formula, space group, case, theory, remark, volume [Å³/atom], measured
Sn2GaAlZn4Ba2, No. 38, -, PET-OMat-S (machine-learned potential), -, 24.7, -
ordered AlAs0.5Sb0.5, No. 122, -, r2SCAN, -, 26.0, -
chalcopyrite BeSiN2, I-42d, -, PET-MAD-S 1.6 (machine-learned potential), -, 8.3, BeSiN2 (Pna21): volume 8.36 Å³/atom (diffraction)
PbCd2Te3, Imm2, -, r2SCAN, -, 39.2, -
Fe6BGe2, No. 189, -, HSE06, "doubtful: the cells may be in different spin or electronic states, so their differences needn't come from the stated change", 12.0, -
Nb3IrPt2, P4/mmm, -, rev-vdW-DF2, -, 16.2, -
ordered Ga0.25Al0.75N, No. 160, -2% biaxial strain parallel to (0001), CHGNet 0.3.0+D3(BJ) (machine-learned potential), -, 10.4, -
Cu2GeS3, No. 44, -, PBEsol, -, 18.0, -
InGa3PSb2As, Pmm2, -1% uniaxial strain along [001], PBEsol, -, 26.1, -
La3AlC, Pm-3m, -, OFR2, -, 27.5, -
ordered Sn0.5Ge0.25Si0.25, No. 5, -, PET-OMat-S (machine-learned potential), -, 28.6, -
CaTi2Pt3, P4/mmm, -, SevenNet-0 (machine-learned potential), doubtful: it relaxed to a cell whose proportions differ from the given one's by over 8%, 17.8, -
Mo2Ge, No. 139, -, LDA, -, 14.8, -
Rh2LaCa, No. 123, -, PBEsol, -, 20.7, -
CaLi2InS4, I-42m, -, r2SCAN+D3(BJ), -, 20.5, -
HfSiO4, No. 141, -2% biaxial strain parallel to (110), r2SCAN, -, 10.6, unstrained HfSiO4 (I41/amd): volume 10.73 Å³/atom (diffraction)
NaRb2P, No. 194, -1.5% biaxial strain parallel to (0001), PET-OMAD-S (machine-learned potential), -, 32.7, -
ordered Sn2Se1.5S1.5, No. 10, -, vdW-DF-cx, -, 24.0, -
AlCd2LiSe4, No. 82, 4 GPa, SevenNet-l3i5 (machine-learned potential), -, 24.4, -
NiCrLa2O6, No. 148, -, PET-OMat-S (machine-learned potential), -, 12.1, -
AlGa2N2As, No. 156, -, r2SCAN, -, 14.3, -
CuRh2Ge, No. 225, -, TM, -, 13.0, -
SnZr4C2Se, No. 187, -, MS1, -, 17.2, -
Zr3C2, No. 164, -, HSE06, -, 15.6, -
GeO, No. 44, 1 GPa, LDA, -, 17.2, -
GaB4P4Sb, Imm2, -, PBEsol, -, 14.2, -
SrAg2In, F-43m, -, HSE06, -, 24.9, -
Y4CNS2, No. 10, -, r2SCAN+SOC, -, 18.3, -
Mg3Hf2ZrPd6, Immm, -, r2SCAN, -, 17.1, -
AlCo3Hf2, No. 65, -, r2SCAN, -, 14.5, -
PtNbHf2, No. 225, -, MACE-MPA-0 (machine-learned potential), -, 18.6, -
Cd2SeTe, P3m1, -, HISS, -, 31.6, -